According to rVV10, AuAlO2 (space group P4/mmm) has an average band velocity magnitude at E_F of 1.924 10⁵ m/s.
According to r²SCAN, tetragonal HfAgGa2 (space group #123) ((001) plane strained biaxially by -3%) has a DOS within ~0.2 eV of E_F of 0.302 states/eV per atom, an average band velocity magnitude at E_F of 7.491 10⁵ m/s and an average in-plane stress (tensile positive) of -6.635 GPa.
At the PBE level, orthorhombic Bi2TaSbO8 (space group #47) shows a relative energy vs. Immm ordering of -18.24 meV/atom.
According to PET-MAD-S 1.6+D3(BJ) (machine-learned potential), rhombohedral ordered Sn0.2Si0.8C (space group #160) has a min. optical phonon freq. at Γ (imag. as negative) of 102.6 cm⁻¹.
At the rev-vdW-DF2 level, orthorhombic LaScO3 (space group Pnma) shows a ΔE_f of -3.8 eV per atom.
At the PBEsol level, trigonal Fe3Mn6GeSi2 (space group #164) shows a DOS within ~0.4 eV of E_F of 0.993 states/eV per atom, a spin polarisation near the Fermi level of 12.25 % and a highest spin magnetic moment among all atomic sites of 2.056 μB.
At the MACE-MPA-0 (machine-learned potential) level, rhombohedral NiCo3GeSi3 (space group #146) (pressure: 7.5 GPa) shows an atomic volume of 11 A^3/atom.
At the PBEsol level, tetragonal GeSc2Se2Te2 (space group #119) (ε_[100] = +3%, uniaxial) shows a strain energy of 8.791 meV/atom and a uniaxial stress (+ tensile, − compressive) of 3.538 GPa.
At the PBEsol level, tetragonal Mo3P (space group #121) (ε_[100] = -1.6%, uniaxial) shows a DOS within ~0.4 eV of E_F of 0.682 states/eV per atom, a strain energy of 3.107 meV/atom and a uniaxial stress (+ tensile, − compressive) of -4.323 GPa.
According to PBEsol, monoclinic ordered Ga0.25Al0.75N (space group #6) ((001) plane strained biaxially by +2.25%) has a unit cell dimension a of 5.157 Å, a lattice parameter b of 3.200 Å, a c lattice constant of 5.343 Å, a density of 3.892 g/cm3, a mean nearest-neighbour distance of 1.909 Å and a min. Ga–1NN distance of 1.954 Å.
At the PBE level, galena (PbS) (space group Fm-3m) (at 3 GPa) (remark: without LO-TO splitting) shows a maximum zone-center phonon frequency (no LO-TO splitting) of 79 cm⁻¹. Experiment gives PbS (Fm-3m) at ambient pressure a highest zone-centre phonon of 65 cm⁻¹ (at 300 K).
According to PBE+U, orthorhombic Tb2NiO4 (space group #64) has a unit cell dimension a of 5.319 Å, a lattice parameter b of 11.66 Å and a c lattice constant of 5.641 Å.
At the PBE level, YNbO4 (space group P-4m2) shows an atomic volume of 12 A^3/atom. As measured, YNbO4 (C2/c) has a volume of 12.36 Å³/atom (diffraction).
According to r²SCAN, tetragonal PtGeSeTe (space group #123) has a unit cell dimension a of 3.905 Å, a c lattice constant of 5.591 Å, a density of 9.236 g/cm3 and a mean nearest-neighbour distance of 2.761 Å.
According to PBE, rhombohedral ordered GaP0.6As0.4 (space group #160) ((0001) biaxial strain, ε_∥ = +2.4%, ε_⊥ = 0) has a conduction-band effective mass of 0.04 m_e.
According to MACE-MPA-0 (machine-learned potential), orthorhombic MgCdSn2O6 (space group #31) ((001) plane strained biaxially by -0.75%) has an atomic volume of 12 A^3/atom.
According to PBE, monoclinic WTiO4 (space group #12) ((001) plane strained biaxially by -1.5%) has a strain energy of 7.267 meV/atom and an average in-plane stress (tensile positive) of -6.245 GPa.
At the PBEsol level, trigonal B5AlSb6 (space group #156) shows a compression modulus of 87 GPa.
According to LDA, InTe-II (pressure: 1 GPa) has a DOS within ~0.2 eV of E_F of 0.439 states/eV per atom.
According to PET-OMAD-S (machine-learned potential), trigonal CaMg2PBi (space group #156) has a shear modulus (VRH average) of 27.99 GPa, an aggregate Young's modulus Y (VRH) of 69.52 GPa, an elastic stiffness coefficient c11 of 82.05 GPa, an elastic stiffness coefficient c12 of 34.18 GPa, an elastic stiffness coefficient c13 of 26.04 GPa and an elastic stiffness coefficient c33 of 69.88 GPa.
According to PBE, trigonal NbCrCN (space group #156) (lattice fixed to that of NbMoCN) (remark: doubtful) has a DOS within ~0.2 eV of E_F of 0.523 states/eV per atom and an average band velocity magnitude at E_F of 2.226 10⁵ m/s.
According to GLLB-SC, W4S5Se3 (space group P3m1) (-3% biaxial strain in the (0001) plane) has a hole effective mass m_h* harmonically averaged over directions of 1.387 m_e.
At the MACE-MPA-0 (machine-learned potential) level, tetragonal TiNbN2 (space group #123) shows an atomic volume of 10 A^3/atom.
According to r²SCAN, BaSrHfZrO6 (space group P2/m) (at 6 GPa) has an atomic volume of 14 A^3/atom.